At the GW (G0W0@PBE) level, Mo₂Se₃Te (space group P3m1, No. 156) (-1% biaxial strain in the (0001) plane) (remark: doubtful) shows a calculated minimum vertical band gap of 1.460 eV. Experiment gives Mo2Se3Te (alloy, P63/mmc) an optical gap of 1.42 eV (1 layer, photoluminescence peak). According to DFT-PBE, HfSnO4 (space group P-4m2) (at 10 GPa) has a calculated minimum vertical band gap of 2.406 eV. According to DFT-HSE06, Cu₆Hg₃As₄S₁₂ (space group R3, No. 146) (+1% uniaxial strain along [0001]) has a calculated minimum vertical band gap of 1.161 eV. At the GW (G0W0@PBE) level, Ge₂Si (space group P3m1, No. 156) shows a calculated minimum vertical band gap of 1.172 eV. According to HSE06@PBE, yttrium tantalum oxide (YTaO₄) (space group P2₁, No. 4) (-2% biaxial strain in the (001) plane) has a calculated minimum vertical band gap of 5.372 eV. As measured, unstrained YTaO4 (C2/c) has a band gap of 5.0 eV (transmittance). At the r2SCAN+D3(BJ) level, Al2SeS (space group P-6m2) shows a calculated minimum vertical band gap of 2.722 eV. According to r2SCAN0, 2H-WSe2 (space group P63/mmc) has a calculated minimum vertical band gap of 2.953 eV. In the lab, WSe2 (P63/mmc) shows a smallest direct gap of 1.73 eV (2H). At the PBE+D3(BJ) level, an atomically thin sheet of magnesium tin bromide (MgSnBr₆) shows a calculated minimum vertical band gap of 1.907 eV. According to HSE06@PBE, vacancy-ordered double perovskite Cs2TeCl6 (space group Fm-3m) (+1% biaxial strain in the (001) plane) has a calculated minimum vertical band gap of 3.667 eV. According to mBJ, magnesium zinc oxide (MgZnO₂) (space group R3̄m, No. 166) (+1% uniaxial strain along [11-20]) has a calculated minimum vertical band gap of 4.071 eV. When MgZnO2 (alloy, P63mc) is measured, the band gap is 4.5 eV (film). At the GFN1-xTB (tight binding) level, ZrSi₅C₆ (space group P3m1, No. 156) shows a calculated minimum vertical band gap of 0.929 eV. According to optB86b-vdW, cubic perovskite CsPbI₃ has a calculated minimum vertical band gap of 1.419 eV. At the DFT-PBEsol level, an atomically thin sheet of Bi₂Te₂Se shows a calculated minimum vertical band gap of 1.193 eV. At the HSE06@PBE level, SnGeO₄ (space group Cmmm, No. 65) (+2% uniaxial strain along [001]) shows a calculated minimum vertical band gap of 2.217 eV. At the optB88-vdW level, tetragonal BaTiO3 (space group P4mm) shows a calculated minimum vertical band gap of 2.267 eV. Experimentally, it has a smallest direct gap of 3.05 eV (298 K, optical absorption). At the HSE03 level, InGaPAs (space group P3m1) shows a calculated minimum vertical band gap of 0.492 eV. According to HSE06@PBE, SnSiO₄ (space group P4̄2₁m, No. 113) (on the lattice of SnGeO4) has a calculated minimum vertical band gap of 2.576 eV. According to GW (G0W0@PBE), calcium titanium oxide (CaTiO₃) (space group P4mm, No. 99) has a calculated minimum vertical band gap of 4.633 eV. As measured, CaTiO3 (orthorhombic perovskite, Pnma) has a smallest direct gap of 3.5 eV (Gamma-Gamma, approximate). According to DFT-PBE, potassium bismuth tin oxide (KBiSn₂O₆) (space group P4/mmm, No. 123) has a calculated minimum vertical band gap of 2.655 eV. At the GW (G0W0@PBE) level, hafnium titanium oxide (HfTi₃O₈) (space group C2/m, No. 12) shows a calculated minimum vertical band gap of 3.324 eV. At the DFT-r2SCAN level, Cd₃In₂SiO₈ (space group Cm, No. 8) (-2% biaxial strain in the (100) plane) shows a calculated minimum vertical band gap of 1.145 eV. According to PBE+D3(BJ), ZrSSe (space group P3m1, No. 156) (on the lattice of SnSSe) has a calculated minimum vertical band gap of 0.716 eV. At the GFN1-xTB (tight binding) level, Ge2Si3 (space group R3m) (+2% biaxial strain in the (0001) plane) shows a calculated minimum vertical band gap of 0.591 eV. At the DFT-HSE06 level, rubidium telluride (Rb₂Te) (space group Fm3̄m, No. 225) (on the lattice of K2Te) shows a calculated minimum vertical band gap of 3.572 eV.